frankdicksonite (BaF2)
functional: B3LYP
atomic volume: 20 Å3/atom
experimental value: volume 19.86 Å³/atom (diffraction)

BaTm2ZnO5 [Pnma]
functional: BLYP
high-frequency relative permittivity: 4.37